Simulation summary

At the phonons alone in r2SCAN, at 300 K level, ZrBe2C2 [P-3m1] (spin-orbit: if heavy) shows a phonon-limited resistivity at 300 K of 24.34 μΩ cm and a mean free path of electrons at 300 K in r2SCAN, with any correction for spin-orbit coupling of 22.1 nm.
According to r2SCAN, C8 Mo1 Nb6 Ti1 [Fm-3m, no. 225] has a formation energy of -0.60 eV per atom.
According to r2SCAN, tau-manganese aluminum has a density of 4.90 g/cm³, an energy above competing phases of -66 meV/atom, a cohesive energy of 3.74 eV/atom and a states at Fermi level of 0.36 per eV per atom. When MnAl (τ (L1_0), P4/mmm) is measured, the density is 5.2 g/cm³.
According to r2SCAN+rVV10, Be4 Te5 Zn1 [I-4, no. 82] has a bulk modulus of 59 GPa.
At the r2SCAN with independent particles and G0W0's gap, at long wavelengths level, Cl3 O3 Ta2 [P4/mmm, no. 123] (gap: G0W0, wavelength: 589, thickness: 500) shows a long-wave refractive index by independent particles of 1.73 and a long-wave birefringence by independent particles of 0.021.
According to r2SCAN, the (110) C1 Ga1 Sc3 surface [Pm-3m, no. 221] has a work function of 2.40 eV.
At the DD-r2SCANH level, monoclinic lithium metavanadate [C2/c, no. 15] shows a calculated band gap of 5.90 eV. In the lab, it shows a band gap of 3.1 eV (powder, 295 K, diffuse reflectance).
At the HSE06 level, Ir1 Si1 Ta1 [Pnma, no. 62] (no spin) shows a volume of 14.6 Å³ per atom. As measured, Ir1 Si1 Ta1 (Pnma) has a volume of 14.64 Å³/atom (diffraction).
At the HSEsol level, CdAu2SnS4 [C2/c] shows a formation energy of -0.35 eV per atom.
According to r2SCAN, LaMn7O12 [Im-3] has a formation energy of -2.32 eV per atom.
According to r2SCAN+rVV10, Cs2 Hg1 Si1 Te4 [I-42m, no. 121] has a largest acousto-optic figure of merit for longitudinal sound of 203.90 10⁻¹⁵ s³/kg, a largest Brillouin figure n⁷p²/ρv of 1997.9 10⁻⁹ m² s/kg, a change of the mean refractive index with pressure of 66.55 10⁻³ per GPa and a largest stress-optic coefficient of 102.85 per TPa.
According to r2SCAN, aluminium antimonate [I41md, no. 109] (temperature: 300) has a lattice thermal conductivity along c at 300 K by the Boltzmann equation in r2SCAN of 31.24 W/(m K).
At the r2SCAN level, Ge1 N4 Ta5 [P-6m2, no. 187] shows a shear modulus of 171 GPa and a Young's modulus of 432 GPa.
According to HSE06, rutile-type CaBr2 [P42/mnm] has a formation energy of -2.22 eV per atom. In experiments on CaBr2 (Pnnm), the formation enthalpy is -682.8 kJ/mol.
At the r2SCAN level, Ca9 Pd1 [R-3, no. 148] shows a bulk modulus of 18 GPa.
At the r2SCAN level, the (001) CuAu-ordered copper aluminum selenide surface [P-4m2, no. 115] (remark: may be polar) shows a surface energy of 1.28 J/m².
At the PBEsol level, ordered BaHf0.5Zr0.5O3 [Fm-3m, no. 225] shows a volume of 14.5 Å³ per atom.
At the r2SCAN level, the (001) surface of TlV3O8 [P21/m] shows an ionization potential of 6.80 eV.
At the HSE06 level, Mg2 O8 Sn3 [P63mc, no. 186] shows a calculated band gap of 4.03 eV.
According to r2SCAN, As4 Fe2 Ir1 Ni1 Ta1 Ti3 [Pmm2, no. 25] has an electronic permittivity of 19.24, a lowest optical vibration at Γ of 77 cm⁻¹ and a highest vibration at Γ, with the longitudinal shift of 380 cm⁻¹.
According to r2SCAN, B1 Co1 Re1 [Pnma, no. 62] has a net magnetic moment of 0.00 μB per atom.
At the Boltzmann equation in PET-OMat, on a structure that the potential relaxed and DFT didn't level, Cu1 O4 Pd3 [Pmna, no. 53] (temperature: 300) (remark: without scattering by spins) shows a mean lattice thermal conductivity at 300 K by the Boltzmann equation in a learned potential of 34.22 W/(m K), a lattice thermal conductivity in its best direction at 300 K by the Boltzmann equation in a learned potential of 38.06 W/(m K), a lattice thermal conductivity in its worst direction at 300 K by the Boltzmann equation in a learned potential of 27.94 W/(m K), a ratio of the best direction's lattice thermal conductivity to the worst's at 300 K by the Boltzmann equation in a learned potential of 1.36, a mean lattice thermal conductivity with one isotope of each element at 300 K by the Boltzmann equation in a learned potential of 36.31 W/(m K) and a lattice thermal conductivity along a at 300 K by the Boltzmann equation in a learned potential of 38.06 W/(m K).
At the AMSET without the carriers' screening of phonons (r2SCAN's bands fitted to HSE06's, with spin-orbit coupling) level, indium(II) sulfide [Pnnm, no. 58] (temperature: 600, bands: hse06, carriers: electrons, doping: 19) shows a mobility of electrons at 600 K by AMSET of 26 cm²/(V s), a mobility of electrons at 600 K by AMSET along the second-best axis of 21 cm²/(V s), a share of polar phonons in the pure crystal's scattering of electrons at 600 K of 92 %, a rate at which polar phonons scatter electrons in the pure crystal at 600 K of 154.3 per ps, a mobility with 10¹⁹ electrons per cm³ at 600 K by AMSET of 22 cm²/(V s) and a conductivity with 10¹⁹ electrons per cm³ at 600 K by AMSET of 35 S/cm.
At the r2SCAN level, Ca3 Pr3 Th2 Zn4 [P4/mmm, no. 123] (remark: 4f moments left out) shows a largest atomic moment of 0.23 μB, a magnetisation of 0.00 T, a size of the spin polarisation at Fermi level of 0.00 % and a lead of parallel spins over the best other order of -14.5 meV per magnetic atom.